Computed values

PBE run on trigonal GeZr₂O₆ [P-3m1, No. 164], same cell size and shape as HfZr₂O₆ (remark: doubtful) finished: electron effective mass = 1.14 m0
MACE-MPA-0 (machine-learned potential) run on Pb2HfTiO6 [I4/m], +1.5% uniaxial strain along [100] finished: volume = 13.4 Å^3/atom
GW (G₀W₀@PBE) run on monoclinic SbAlP₂ [Cm, No. 8] finished: computed band gap = 0.72 eV
MACE-MPA-0 (machine-learned potential) run on orthorhombic Ti₂NbMo₃ [Cmmm, No. 65], -2.4% (001) biaxial strain finished: E(ε) − E(0) = 17.33 meV/atom, average in-plane stress (σ_xx + σ_yy)/2 (tensile > 0) = -7.356 GPa
GFN1-xTB (tight binding) run on WZ InP finished: volume = 26.7 Å^3/atom [experiment: InP (F-43m): volume 25.03 Å³/atom (diffraction)]
r2SCAN run on WTiO4 [Cmmm], at 6 GPa finished: volume = 10.6 Å^3/atom
PET-OMAD-S (machine-learned potential) run on hexagonal WSi2 [P6222], +1.5% biaxial strain in the (10-10) plane finished: E(ε) − E(0) = 8.574 meV/atom, average in-plane stress (σ_xx + σ_yy)/2 (tensile > 0) = 6.658 GPa
r2SCAN run on monoclinic Ta₈CN₇ [Pm, No. 6], -3% [100] uniaxial strain finished: cell parameter a = 5.449 Å, b-axis lattice constant = 6.551 Å, cell length c = 5.785 Å, density = 12.52 g/cm3, mean nearest-neighbour (NN) spacing = 2.036 Å, shortest center-to-vertex distance in the N coordination polyhedron = 1.986 Å
rigid-ion Morse (force field) run on monoclinic GeSi₃O₈ [P2/m, No. 10], +3% (001) biaxial strain, out-of-plane dimension fixed finished: E(ε) − E(0) = 33.70 meV/atom, average in-plane stress (σ_xx + σ_yy)/2 (tensile > 0) = 19.58 GPa
CHGNet 0.3.0 (machine-learned potential) run on VMoSeTe₃, 2D sheet, both in-plane lattice constants changed by +1.2% finished: E(ε) − E(0) = 1.661 meV/atom, avg. in-plane σ_2D (tension > 0) = 0.546 N/m
vdW-DF-C09 run on trigonal InGa₃Al₂As₆ [P3m1, No. 156], +1% (11-20) biaxial strain finished: computed E_g (direct) = 0.192 eV
PBE run on monoclinic K₄Mn₂Pt₇ [C2/m, No. 12] finished: volume = 21.9 Å^3/atom
PBEsol run on monoclinic MgZn₃O₄ [Cm, No. 8], -2.4% (100) biaxial strain finished: volume = 11.5 Å^3/atom
PBE run on tetragonal PtCu₂ [I4/mmm, No. 139] finished: frequency of the lowest Γ-point optical mode (negative values denote imaginary frequencies) = 136.3 cm⁻¹
SevenNet-0 (machine-learned potential) run on ScInAl2O6 [R3], +1% biaxial strain in the (10-10) plane finished: volume = 10.4 Å^3/atom
PBE+D3(BJ) run on cristobalite-type BPO₄ [I-4, No. 82], -2% (001) biaxial strain finished: computed E_g (direct) = 7.720 eV
HSE06 run on PbSb₂Te₄, 2D sheet finished: computed band gap = 1.13 eV
LDA run on trigonal RuPdIrSi₆ [P3m1, No. 156] finished: volume = 15.0 Å^3/atom
PBE run on trigonal B₂AsSb [P3m1, No. 156], -0.8% (0001) biaxial strain finished: cell parameter a = 3.524 Å, cell length c = 5.888 Å, density = 5.725 g/cm3, mean nearest-neighbour (NN) spacing = 2.129 Å, shortest center-to-vertex distance in the As coordination polyhedron = 2.086 Å, first-shell As bond distance (max.) = 2.144 Å
PBE run on cubic Al₃GaP₄ [P-43m, No. 215], +0.8% (111) biaxial strain finished: m_h* (harmonic average over directions) = 0.311 m0, E(ε) − E(0) = 1.423 meV/atom, average in-plane stress (σ_xx + σ_yy)/2 (tensile > 0) = 1.451 GPa
PBEsol run on GaBP2 [R3m], +1% uniaxial strain along [0001], other dimensions held finished: E(ε) − E(0) = 1.333 meV/atom, axial stress under uniaxial loading (tensile positive) = 2.763 GPa
PET-MAD-S 1.6 (machine-learned potential) run on LiBiTa2N4 [I-4m2] finished: volume = 11.7 Å^3/atom
PBEsol run on monoclinic Cd₂MnTe₃ [Cm, No. 8], ε = +3% along [010], all other strain components zero finished: maximum local spin moment = 4.053 μB, axial stress under uniaxial loading (tensile positive) = 1.895 GPa
GFN1-xTB (tight binding) run on TiO2 [P42/nmc], at 8 GPa (remark: doubtful: it relaxed to a cell whose proportions differ from the given one's by over 8%) finished: m_h* (harmonic average over directions) = 1.875 m0 [experiment: TiO2 (anatase, I41/amd) at ambient pressure: hole mass 0.8 m_e]
rev-vdW-DF2 run on orthorhombic Cd₂SSe [Amm2, No. 38] finished: formation energy from the elements = -0.43 eV atom⁻¹
r2SCAN run on MnTe2 [Pa-3] (remark: doubtful) finished: volume = 28.5 Å^3/atom
PET-OMAD-S (machine-learned potential) run on monoclinic AgCu₂Ge [Pm, No. 6], -3% [010] uniaxial strain finished: E(ε) − E(0) = 3.157 meV/atom, axial stress under uniaxial loading (tensile positive) = -2.490 GPa
r2SCAN run on K2Ni3MnF12 [R-3m] finished: maximum local spin moment = 2.960 μB
PBE+D3(BJ) run on hexagonal WMo₃S₆Se₂ [P-6m2, No. 187], +1.5% [11-20] uniaxial strain finished: cell length c = 24.42 Å, density = 6.308 g/cm3, mean nearest-neighbour (NN) spacing = 2.430 Å, shortest center-to-vertex distance in the S coordination polyhedron = 2.402 Å, first-shell S bond distance (max.) = 2.415 Å, mean transverse normal strain = -0.273 %
HSE06@PBE run on monoclinic Sn₂Ge₂SeTe₃ [Cm, No. 8], -1.5% [001] uniaxial strain finished: computed band gap = 0.45 eV
PBE run on orthorhombic SiGe [Pnma, No. 62], +2% [010] uniaxial strain finished: cell parameter a = 6.514 Å, b-axis lattice constant = 4.027 Å, cell length c = 6.811 Å, density = 3.744 g/cm3, mean nearest-neighbour (NN) spacing = 2.414 Å, shortest center-to-vertex distance in the Si coordination polyhedron = 2.402 Å
PBE0@PBE run on Rb2PtF6 [P-3m1], +0.75% shear strain between [11-20] and [1-100] finished: computed E_g (direct) = 5.510 eV